DFT results

| formula | space group | expt. | theory | result |
|---|---|---|---|---|
| TiCoCuZn | F-43m | - | r2SCAN | largest magnetic moment from the spin density integrated over an atomic sphere 1.59 μB |
| C14H14N2NiO5S2 | P-1 | - | r²SCAN+rVV10 | largest magnetic moment from the spin density integrated over an atomic sphere 1.64 μB |
| Ce2CoIn8 | P4/mmm | - | r2SCAN | largest magnetic moment from the spin density integrated over an atomic sphere 1.07 μB |
| Cu2MgF6 | Pnnm | - | r²SCAN+U | largest magnetic moment from the spin density integrated over an atomic sphere 0.81 μB; min E(other magnetic orders) − min E(altermagnetic orders) -5.0 meV per magnetic atom |
| Li3CaCrN3 | R-3 | - | r2SCAN | largest magnetic moment from the spin density integrated over an atomic sphere 0.55 μB |
| Y5Sc4Pd4 | I4/m | - | r2SCAN | largest magnetic moment from the spin density integrated over an atomic sphere 0.13 μB |
| TlEuS2 | R-3m | - | r²SCAN+rVV10 | largest magnetic moment from the spin density integrated over an atomic sphere 6.38 μB |
| RbNpTeSe | R3m | - | r²SCAN+rVV10 | largest magnetic moment from the spin density integrated over an atomic sphere 3.78 μB |
| FeZnSb2 | P-3m1 | - | r2SCAN | largest magnetic moment from the spin density integrated over an atomic sphere 2.55 μB |
| Sc2Co12Si7 | P-6 | - | r2SCAN | largest magnetic moment from the spin density integrated over an atomic sphere 1.17 μB |
| NiFe2I8 | C2/m | - | r²SCAN+U+rVV10 | largest magnetic moment from the spin density integrated over an atomic sphere 3.78 μB |
| NaCo2FeF8 | Cmmm | - | r²SCAN+U | largest magnetic moment from the spin density integrated over an atomic sphere 4.07 μB |
| Li3Mg2RuO6 | C2/m | - | r2SCAN | largest magnetic moment from the spin density integrated over an atomic sphere 1.63 μB |
| Mn3Au7 | C2/m | - | r2SCAN | largest magnetic moment from the spin density integrated over an atomic sphere 4.36 μB |
| K3ZnMn2F9 | P-3m1 | - | r²SCAN+U | largest magnetic moment from the spin density integrated over an atomic sphere 4.23 μB |
| Ca2CuFeO3S | P4/nmm | Ca2CuFeO3S (P-42m): ordered moment = 3.78 μB (for Fe, 8 K, neutron powder diffraction) | r2SCAN | largest magnetic moment from the spin density integrated over an atomic sphere 3.59 μB |